Simulation summary

When MnCoPdNi (space group Pmm2) (+2% biaxial strain in the (010) plane, other dimensions held) is calculated with DFT-PBEsol, the total magnetic moment per atom is 1.6 μB per atom.

When Ti₂TaHf₃N₆ (space group C2/m, no. 12) ((001)-plane biaxial strain: -3%) is calculated with DFT-r2SCAN, the a is 9.576 angstrom, the length of lattice vector b is 4.290 angstrom, the lattice parameter c is 6.387 angstrom, the ρ_calc is 11.96 g/cm³, the mean nearest-neighbour (NN) spacing is 2.145 angstrom and the minimum first-shell distance around Hf is 2.145 angstrom.

We ran DFT-PBEsol on Al₂InAs₃ (space group Cm, no. 8) and found that its m_e* is 0.08 m_e.

We ran SevenNet-0 (machine-learned potential) on Ti₂WHfO₈ (space group Pm, no. 6) ([100] axis strained by -4.5%, remaining dimensions unchanged) and found that its strain energy E_s is 18.06 meV per atom and its uniaxial stress σ (positive in tension) is -10.87 GPa.

We ran DFT-r2SCAN on Cd₂CaP₂ (space group P3̄m1, no. 164) (P = 1.5 GPa) and found that its harmonic mean of the directional hole effective masses is 0.213 m_e.

We ran DFT-PBEsol on aluminium sulphide (Al₂S₃) (space group R3̄c, no. 167) ((0001)-plane biaxial strain: -1.5%) and found that its mean atomic volume is 17 Å^3/atom.

We ran DFT-PBEsol on InScN₂ (space group P4/mmm, no. 123) and found that its G_VRH is 120.9 GPa, its VRH-averaged elastic modulus E is 300.4 GPa, its elastic constant C11 is 382.3 GPa, its elastic constant C12 is 82.75 GPa and its elastic constant C13 is 127.5 GPa.

We ran DFT-r2SCAN on SnZrTe₄ (space group P3m1, no. 156) and found that its density of states N(E) averaged over approximately E_F ± 0.2 eV is 0.307 states/eV per atom.

When antimony(V) selenide (Sb₂Se₅) (space group P2₁/c, no. 14) is calculated with DFT-PBEsol, the mean first-shell distance at the Se site is 2.650 angstrom.

We ran DFT-r2SCAN on beta-quartz silicon dioxide (+4.5% axial strain in the [11̄00] direction) and found that its mean atomic volume is 14 Å^3/atom. Experimentally, unstrained SiO2 (P6222) has a volume of 13.23 Å³/atom (diffraction).

We ran DFT-PBEsol on a two-dimensional crystal of GaInS₂ (using the InGaSe₂ cell parameters) and found that its theoretical band gap is 1.2 eV.

When Cu₂AuSbO₄ (space group P2/m, no. 10) is calculated with MACE-MPA-0 (machine-learned potential), the mean atomic volume is 14 Å^3/atom.

When tetragonal trizinc diphosphide (-0.8% axial strain in the [100] direction) is calculated with SevenNet-l3i5 (machine-learned potential), the mean atomic volume is 19 Å^3/atom. In experiments on unstrained Zn3P2 (P42/nmc), the volume is 18.59 Å³/atom (diffraction).

We ran DFT-PBE on a two-dimensional crystal of NbWS₃Se (uniaxial ΔL/L_0 = -0.75% along the in-plane direction orthogonal to a shortest lattice vector) (remark: doubtful) and found that its E_vac − E_F is 5.8 eV.

We ran DFT-r2SCAN on In2GaAlAs4 (space group P-4m2) and found that its theoretical E_g^dir is 0.722 eV.

When CdZnSe2 (space group P-4m2) is calculated with r²SCAN+D3(BJ), the E_form is -0.8 eV atom⁻¹.